r2SCAN+rVV10 predicts that the (0 0 1) facet of orthorhombic La5Ge4 in Pnma, #62 has a vacuum work function of 2.5 eV. HSE gives monoclinic Cs2SiS3 in C2/m, #12 a computed Eg of 4.0 eV. r²SCAN gives the (111) surface of Ba2MgMoO6 in Fm-3m a surface energy of 1.2 J/m^2. HSE predicts that orthorhombic Sr5CaAl2O8F2 in Fmm2, #42 has a computed Eg of 6.0 eV. HSE gives In5As3S3 in Pmm2 (carriers: electrons) a HSE06 conduction-band effective mass in the light-mass direction of 0.10 m₀, a HSE06 electron effective mass along the heaviest direction of 0.15 m₀, an assured DOS mass md* for electrons from HSE06 of 0.12 m₀, an n-type Fermi surface complexity factor Nv*K* from HSE06 of 0.9, an assured electron Fermi-surface complexity factor Nv*K* at the HSE06 level of 0.9 and a smallest HSE06-calculated vertical energy difference between the electron band and the next band near the CB edge of 1.42 eV. When Tb2FeSi2 (C2/m) is measured, the volume is 19.24 Å³/atom (diffraction). r²SCAN gives monoclinic Tb2FeSi2 in C2/m, #12 a cell volume per atom of 20 Å³/atom. r²SCAN gives tetragonal Li10Zn4O9 in P4_2/nmc, #137 a magnetization M of 0.0 μB/atom. r2SCAN0 predicts that Ba23Sr8VO32 in P4/mmm (remark: the magnetic order is undecided) has a magnetization M of 0.0 μB/atom. r²SCAN predicts that orthorhombic TiV2C2 in Immm, #71 (along: 0 1 0) has a theoretical tensile strength of 32.1 GPa and an ε at σ_max in tension of 10 %. r²SCAN gives trigonal V2Os3Al in P-3m1, #164 a mass density of 14.36 g/cm³, a formation energy with respect to competing phases of 8 meV per atom, a cohesive energy (E_coh) of 6.70 eV/atom and a total DOS at the Fermi energy of 0.63 per eV per atom. r²SCAN gives triclinic Gd8Lu7IrO24 in P-1, #2 a heat of formation of -3.5 eV/atom. HSE gives orthorhombic La3GaO6 in Cmc2_1, #36 a computed smallest valence-to-conduction band separation at the same k-point of 5.65 eV, a computed Eg^SOC of 5.50 eV, a mass density of 6.15 g/cm³ and a formation energy with respect to competing phases of 2 meV per atom. QSGW with the vertex gives tetragonal CuBe2GaS4 in I-42m, #121 a bandgap Eg (QSGW + vertex) of 3.92 eV and a lowest direct QP bandgap (QSGW incl. vertex correction) of 4.07 eV. In experiments on SrZrO3 (Pnma), the formation enthalpy is -1767.3 kJ/mol (298 K). r2SCAN0 predicts that orthorhombic perovskite SrZrO3 in Pnma, #62 has a heat of formation of -3.6 eV/atom. r2SCAN+U gives MnW12Mo11O48 in Cmmm a cell volume per atom of 12 Å³/atom. r2SCAN+rVV10 gives orthorhombic Cu16Cd7FeSn8Te16S16 in Fmm2, #42 a shear modulus G of 22 GPa and a Young's modulus of 58 GPa. r²SCAN predicts that the (2 2 1) facet of tetragonal ScAg2Sn in P4/mmm, #123 has a vacuum work function of 4.1 eV. r²SCAN gives orthorhombic La8TiIr24Al15 in Cmm2, #35 a mass density of 12.16 g/cm³, a formation energy with respect to competing phases of 45 meV per atom, a cohesive energy (E_coh) of 6.35 eV/atom and a total DOS at the Fermi energy of 0.56 per eV per atom. GGA-PBEsol gives Sc5ZrN4 in Cm a cell volume per atom of 14 Å³/atom. HSE gives orthorhombic Ge2Se in Cmcm, #63 a computed Eg of 0.0 eV. As measured, La2ZnIrO6 (P21/c) has an ordered moment of 0.87 μB (monoclinic double perovskite, for Ir, 1.8 K, neutron powder diffraction). r²SCAN gives double perovskite La2ZnIrO6 (remark: the magnetic order is undecided) a maximum local magnetic moment of 0.46 Bohr magnetons, a magnetic polarization J of 0.09 T and a FM stabilisation energy against the most favourable competing order of 1 meV per magnetic atom. r²SCAN predicts that trigonal La2H4Se in P-3m1, #164 has a heat of formation of -1.0 eV/atom. r²SCAN gives a neutral Ho vacancy in HoPt2Si in Pnma (remark: 4f moments left out) a total magnetic moment change ΔM upon vacancy formation of 0.00 Bohr magnetons. As measured, CuGaSiSe4 (tetragonal) has a density of 4.74 g/cm³. r2SCAN+rVV10 gives tetragonal CuGaSiSe4 in I-4, #82 a mass density of 4.97 g/cm³, a formation energy with respect to competing phases of 0 meV per atom and a cohesive energy (E_coh) of 3.78 eV/atom. r²SCAN gives the (0 2 1) facet of monoclinic PbCu2HgSeS3 in Cm, #8 a surface energy of 0.3 J/m^2. r²SCAN gives cubic Ta in Im-3m, #229 (no spin) a heat of formation of 0.0 eV/atom. HSE gives chalcopyrite ZnSiAs2 a p-type Fermi surface complexity factor calculated with the HSE06 hybrid functional of 0.9, a HSE06 hole effective mass along the lightest direction of 0.27 m₀, a HSE06 hole effective mass along the heaviest direction of 0.42 m₀, a HSE06 minimum direct VB1–VB2 splitting near the VBM of 0.05 eV, an assured HSE06 complexity factor for holes of 0.9 and an assured m*_DOS,h (HSE06) of 0.33 m₀. HSE predicts that Ba2TiS4 in Pnma has a computed Eg of 3.0 eV. r²SCAN predicts that tetragonal NdNi2Sb2 in P4/nmm, #129 (remark: 4f moments left out) has a magnetization M of 0.0 μB/atom. r²SCAN gives the (2 1 1) facet of orthorhombic SrPdCu in Imma, #74 a vacuum work function of 2.7 eV. the study of adsorption in HSE06+D4 (starting from r2SCAN's structures) gives the (0001) facet of ilmenite-type ZnGeO3 an adsorption energy E_ads of OH calculated using HSE06 with the D4 dispersion correction of 2.37 eV. r2SCAN (on a learned potential's structures, which DFT didn't relax again where its forces were small, with any size correction from that potential's own relaxations) gives monoclinic Ga4Al2O9 in C2/m, #12 (ion: Cu, by: interstitial, directions: 1) a lowest energy barrier for long-range migration of interstitial Cu of 0.248 eV.